First-principles data

Within DFT (r2SCAN), VCrB2 (Amm2) is found to have a volume of 9 A^3/atom.
Within DFT (PBEsol), InNi4Ga3 (R-3m) (+4.5% uniaxial strain along [11-20]) is found to have a volume of 13 A^3/atom.
Sb4TeSe3Cl4 (P3m1) was studied in HSE06+D3, where its volume equals 30 A^3/atom.
Fe4Co3PtB4 (Amm2) was studied in PET-OMat-S (machine-learned potential), where its volume equals 9 A^3/atom.
NiAs-type TiSe (P63/mmc) (at 3 GPa) was studied in DFT (PBEsol), where its volume equals 16 A^3/atom. In experiments on TiSe (P63/mmc) at ambient pressure, the volume is 17.06 Å³/atom (diffraction).
La3RuGa (Fmmm) was studied in PET-MAD-S 1.6 (machine-learned potential), where its volume equals 26 A^3/atom.
K2Zr2O5 (C2/m) was studied in DFT (r2SCAN), where its volume equals 18 A^3/atom. As measured, K2Zr2O5 (Pnna) has a volume of 15.36 Å³/atom (diffraction).
Cd2Hg4S3Se3 (P3m1) was studied in DFT (PBEsol), where its volume equals 27 A^3/atom.
Within DFT (PBEsol), SrIrRhO6 (P-31c) is found to have a volume of 14 A^3/atom.
Within DFT (r2SCAN), AlB2-type ZrB2 (P6/mmm) (-2% uniaxial strain along [1-100]) is found to have a volume of 10 A^3/atom. When unstrained ZrB2 (P6/mmm) is measured, the volume is 10.18 Å³/atom (diffraction).
CaAuAg3 (I4mm) was studied in MACE-MPA-0 (machine-learned potential), where its volume equals 22 A^3/atom.
Y3GaO6 (Cmc21) was studied in DFT (r2SCAN), where its volume equals 13 A^3/atom.